{"compound": "AgCuIn", "space_group": "I4/mmm", "method": "PET-MAD-S 1.6 (machine-learned potential)", "cell volume per atom [Å^3/atom]": 17.9}
{"compound": "Zr2ReTe6", "space_group": "C2/m", "method": "rev-vdW-DF2", "remark": "doubtful", "DOS spin polarization near E_F [%]": -9.02, "maximum atom-resolved spin moment [μB]": 0.759}
{"compound": "BiSeI (bismuth selenide iodide)", "space_group": "P2₁/m", "experimental value": "BiSeI (Pnma): band gap = 1.31 eV (single crystal, optical measurement)", "method": "HSE06+D3", "theoretical VBM–CBM gap [eV]": 1.92}
{"compound": "Ti2Ta2SSe7", "space_group": "P3m1", "method": "PET-OMAD-S (machine-learned potential)", "remark": "doubtful: it includes the strain energy of another functional's geometry", "E_form [eV/atom]": -1.01}
{"compound": "TaAu", "space_group": "Cmme", "method": "DFT-LDA", "cell volume per atom [Å^3/atom]": 16.8}
{"compound": "Ge₂SnO₄", "space_group": "C2/m", "method": "MACE-MPA-0 (machine-learned potential)", "E_form [eV/atom]": -1.52}
{"compound": "TiCo₂Al₅", "space_group": "I4/mmm", "method": "vdW-DF-cx", "density of states N(E) averaged over approximately E_F ± 0.2 eV [states/eV per atom]": 0.528}
{"compound": "W₆PtAl", "space_group": "Pm3̄", "method": "r2SCAN+SOC", "theoretical VBM–CBM gap [eV]": 0.00}
{"compound": "Ca₂ZnO₂I₂", "space_group": "C2/m", "method": "HSE06 hybrid DFT", "absorption edge at α = 10 μm⁻¹ [eV]": 5.062, "reflectivity at 589 nm [%]": 12.24, "refractive index at a wavelength of 589 nm": 2.076, "optical constant k at λ = 589 nm": 0.000, "refractive index at a wavelength of 193 nm": 2.727, "optical constant k at λ = 193 nm": 1.289}
{"compound": "ZnGeP₂ (ZGP)", "space_group": "Pmn2₁", "experimental value": "ZnGeP2 (I-42d): band gap = 2.2 eV", "method": "sX-LDA", "theoretical VBM–CBM gap [eV]": 0.30}
{"compound": "HfPtNi₂Al₄", "space_group": "R3m", "method": "HSE06 hybrid DFT", "cell volume per atom [Å^3/atom]": 14.6}
{"compound": "YMnFeGe2", "space_group": "I-4m2", "system": "-0.75% biaxial strain in the (001) plane", "method": "GGA-PBEsol", "theoretical VBM–CBM gap [eV]": 0.00}
{"compound": "C₄H₈N₂Te₄", "space_group": "C2/m", "method": "r2SCAN+D3(BJ)", "remark": "without LO-TO splitting", "maximum zone-center phonon frequency (no LO-TO splitting) [cm-1]": 3257}
{"compound": "Au3In4Sn", "space_group": "P4mm", "method": "r2SCAN meta-GGA", "remark": "doubtful", "density of states N(E) averaged over approximately E_F ± 0.2 eV [states/eV per atom]": 0.358}
{"compound": "HgZn5Se4Te2", "space_group": "P31m", "method": "HSE06 hybrid DFT", "theoretical E_g (direct) [eV]": 1.465}
{"compound": "Li₂N₂C₂SO", "space_group": "Pm", "method": "r2SCAN+D3(BJ)", "remark": "doubtful", "hole eff. mass (directional harmonic avg.) [m₀]": 1.017}
{"compound": "LiMnAsO", "space_group": "Pmma", "method": "GGA-PBEsol", "E_form [eV/atom]": -1.14}
{"compound": "Mo2Co3Al", "space_group": "P4/mmm", "method": "GGA-PBEsol", "density of states N(E) averaged over approximately E_F ± 0.2 eV [states/eV per atom]": 0.533, "total energy with respect to the Cmmm structure [meV atom⁻¹]": -82.97}
{"compound": "Cr₂Ga₂S₅", "space_group": "P6₃/mmc", "method": "rev-vdW-DF2", "cell volume per atom [Å^3/atom]": 18.5}
{"compound": "C₃H₃BrN₂O₃", "space_group": "P2₁/m", "system": "(100) in-plane biaxial strain of +0.5%", "method": "rVV10", "remark": "doubtful", "hole eff. mass (directional harmonic avg.) [m₀]": 2.927}
{"compound": "BiOF", "system": "sheet", "method": "HSE06@PBE", "theoretical E_g (direct) [eV]": 5.346}
{"compound": "Y₃PdNiCuIn₃", "space_group": "P6̄", "method": "SevenNet-0 (machine-learned potential)", "cell volume per atom [Å^3/atom]": 21.2}
{"compound": "HfAlGa₂", "space_group": "P4/mmm", "method": "HSEsol", "theoretical VBM–CBM gap [eV]": 0.00}
{"compound": "ZnS", "space_group": "P63/mmc", "method": "CHGNet 0.3.0 (machine-learned potential)", "relative energy vs. the wurtzite polymorph [meV atom⁻¹]": 305.3}
{"compound": "C₁₀H₁₀Ru", "space_group": "Pnma", "system": "+1.5% [100]/[001] shear strain", "method": "LAK", "hole eff. mass (directional harmonic avg.) [m₀]": 5.123}
{"compound": "WMn₂Al", "space_group": "P4/mmm", "method": "rSCAN", "remark": "doubtful", "cell volume per atom [Å^3/atom]": 14.3}
{"compound": "Fe2Co5Ni5", "space_group": "C2/m", "system": "+1% biaxial strain in the (010) plane", "method": "HSE06 hybrid DFT", "theoretical VBM–CBM gap [eV]": 0.00}
{"compound": "Co₃PdTe₈", "space_group": "C2/m", "method": "r2SCAN meta-GGA", "E_form [eV/atom]": -0.22}
{"compound": "α-TiAu", "experimental value": "TiAu (Pm-3m): volume = 17.23 Å³/atom (diffraction)", "method": "GGA-PBEsol", "cell volume per atom [Å^3/atom]": 16.4}
{"compound": "Na₃CrO₈", "space_group": "I4̄2m", "method": "r2SCAN meta-GGA", "cell volume per atom [Å^3/atom]": 11.3}
{"compound": "LuScCu₂O₂Se₂", "space_group": "P4mm", "method": "RS-DDH", "theoretical VBM–CBM gap [eV]": 2.06}
{"compound": "TaNb₂Ni₂Al₇", "space_group": "Cm", "system": "(100)-plane biaxial strain: +2%, cell clamped out of plane", "method": "GGA-PBEsol", "density of states N(E) averaged over approximately E_F ± 0.4 eV [states/eV per atom]": 0.645, "energy relative to the unstrained structure [meV atom⁻¹]": 12.03, "mean in-plane stress σ_∥ (positive = tensile) [GPa]": 6.240}